First-principles data

r2SCAN predicts that CsLaSTe in R3m, No. 160 (-3.6% isotropic strain within the (0001) plane) has a theoretical smallest direct gap of 2.099 eV.
optB88-vdW predicts that Al$_{3}$BiTe$_{2}$ in I4/mmm, No. 139 has a volume of 26.7 Å³/atom.
HSE06 predicts that Na$_{2}$MoF$_{6}$ in P-31m, No. 162 (+0.75% isotropic strain within the (10-10) plane) has a net magnetic moment of 0.22 μB/atom.
MS-B86bl predicts that Co$_{5}$Al$_{4}$ in I4/mmm, No. 139 has a density of states within about 0.2 eV of the Fermi level of 0.484 states/eV per atom, a spin polarisation near the Fermi level of -20.24 % and a largest spin moment on one atom of 1.423 μB.
HSE06 gives an isolated sheet of TiSSe (+1% in-plane uniaxial strain perpendicular to the shortest lattice vector) a work function of 5.33 eV.
HSE06@PBE gives ordered AlSe$_{0.75}$S$_{0.25}$ in P3m1, No. 156 a theoretical band gap of 1.97 eV.
HSE12 gives Lu$_{3}$ScGe$_{4}$ in Cm, No. 8 (+2% biaxial strain parallel to (010), zero out-of-plane strain) a theoretical band gap of 0.00 eV.
r²SCAN+D3(BJ)-ATM gives C$_{28}$H$_{22}$O$_{2}$S$_{4}$ in P2$_{1}$/c, No. 14 (under 3 GPa pressure) a volume of 9.2 Å³/atom. Experimentally, C28H22O2S4 (P21/c) at ambient pressure has a volume of 10.96 Å³/atom (173 K, diffraction).
HSE06 gives TiNb$_{2}$WCo$_{2}$ in I4mm, No. 107 (+1.5% isotropic strain within the (001) plane) a volume of 14.9 Å³/atom.
PBEsol predicts that InSe in I4/mmm, No. 139 (-1% isotropic strain within the (110) plane) has a density of states within about 0.2 eV of the Fermi level of 0.153 states/eV per atom, a mean Fermi velocity of 5.227 10⁵ m/s, an energy relative to the unstrained cell of 2.294 meV/atom and a mean in-plane stress, positive in tension of -1.545 GPa.
MACE-MPA-0 (machine-learned potential) predicts that BaPrAlO4 in Fmm2 (remark: doubtful: it relaxed to a cell whose proportions differ from the given one's by over 8%) has a volume of 14.1 Å³/atom.
PBEsol gives Cu$_{2}$Al$_{5}$ in I4/mmm, No. 139 (-2.25% biaxial strain parallel to (100), zero out-of-plane strain) a density of states within about 0.2 eV of the Fermi level of 0.357 states/eV per atom, an energy relative to the unstrained cell of 11.61 meV/atom and a mean in-plane stress, positive in tension of -5.645 GPa.